Computed values

As measured, Zr0.5Ti0.5O2 (alloy, Pbcn) has a band gap of 3.65 eV (diffuse reflectance at room temperature). DFT (r2SCAN) predicts that ordered Zr0.5Ti0.5O2 in Pc has a computed band gap of 3.4 eV.
PBE+rVV10L gives CuAgInGaO4 in P3m1 a density of states at the Fermi level of 0.052 states/eV per atom.
DFT (PBE) predicts that tetragonal hafnium(IV) oxide (at 2 GPa) has a change in volume of -1.117 %.
DFT (PBE) predicts that Al2NP in P3m1 (on the lattice of Ga2NP) has a mean distance to the nearest neighbour of 2.069 Å and a mean distance from the Al site to its first shell of neighbours of 2.140 Å.
DFT (r2SCAN) gives Sr3Hf2ZrO9 in P4/mmm (+3% biaxial strain in the (001) plane, other dimensions held) a computed band gap of 3.8 eV.
DFT (LDA) predicts that ordered Al0.5In0.5N in R-3m has a lowest optical phonon at the zone centre (negative if imaginary) of 187.9 cm⁻¹.
DFT (PBE) gives Ga6P5As in Pmm2 (+1.6% biaxial strain in the (100) plane) a volume of 22 Å³/atom.
PET-MAD-S 1.6+D3(BJ) (machine-learned potential) predicts that hafnium(IV) chloride in P2/c (+2% uniaxial strain along [100]) has an energy relative to the unstrained cell of 0.463 meV/atom and a uniaxial stress, positive in tension of 0.258 GPa.
DFT (r2SCAN) gives AuInSn in Amm2 (-2% uniaxial strain along [001]) a lattice constant a of 4.759 Å, a lattice constant b of 9.355 Å, a lattice constant c of 13.12 Å, a density of 9.787 g/cm³, a mean distance to the nearest neighbour of 2.848 Å and a shortest distance from Au to its first shell of neighbours of 2.833 Å.
GLLB-SC predicts that GeSiS4 in I-4 (-1% biaxial strain in the (001) plane) has a computed band gap of 3.9 eV.
Experimentally, SnTe (rock-salt, Fm-3m) at ambient pressure has a band gap of 0.3 eV (0 K, direct). PBE0 predicts that rock-salt stannous telluride in Fm-3m (at 0.5 GPa) (remark: doubtful: the run may have ended in a false, metastable or unconverged electronic or spin state) has a computed band gap of 0.6 eV.
DFT (r2SCAN) predicts that Ba2SnTiO6 in Amm2 has a volume of 14 Å³/atom.